Measurements on NaInO2 (layered structure) find a band gap of 3.9 eV. According to M05, NaInO2 (I-42d, No. 122) has a calculated bandgap energy of 3.90 eV. According to HSE, CdAlSbTe (R3m, No. 160) has a calculated bandgap energy of 1.68 eV. At the HSE level, GaO (Imm2, No. 44) shows a calculated bandgap energy of 2.82 eV. When SrZnO2 (Pnma) is measured, the band gap is 3.95 eV (nanostructure, optical absorption edge). At the HISS level, SrZnO2 (P3121, No. 152) shows a calculated bandgap energy of 4.72 eV. In the lab, SrCuO2 (Cmcm) shows an optical gap of 1.42 eV (roughly, for light polarised along the Cu–O chains, at 300 K, by optical absorption and photoreflectance, on a single crystal). At the BLYP level, orthorhombic SrCuO2 (strained +3.6% in shear between [010] and [001]) shows a calculated bandgap energy of 0.00 eV. At the r2SCAN+D3(BJ)-ATM level, ordered ScRhTe0.25S0.75 (P-43m, No. 215) (remark: doubtful: the gap is so narrow that the bands may be crossed or inverted) shows a calculated bandgap energy of 0.07 eV. At the HSE level, ZrCuSiP (P4/nmm, No. 129) shows a calculated bandgap energy of 0.00 eV. According to GGA-PBEsol, Al3BP4 (Pmm2, No. 25) has a calculated bandgap energy of 0.80 eV. At the HISS level, ordered Zn0.5Hg0.5Se0.25Te0.75 (P3m1, No. 156) ((10-10)-plane biaxial strain: -2.4%) shows a calculated bandgap energy of 0.64 eV. According to mBJ, MnRe3Ga4Si4 (I4mm, No. 107) (under uniaxial strain of +1.5% in the [110] direction) has a calculated bandgap energy of 0.28 eV. At the GGA-PBEsol level, HfZnCuAl (F-43m, No. 216) shows a calculated bandgap energy of 0.00 eV. At the HSE level, InAlTe3 (P21/m) (on the lattice of BiAlTe3) shows a calculated bandgap energy of 1.22 eV.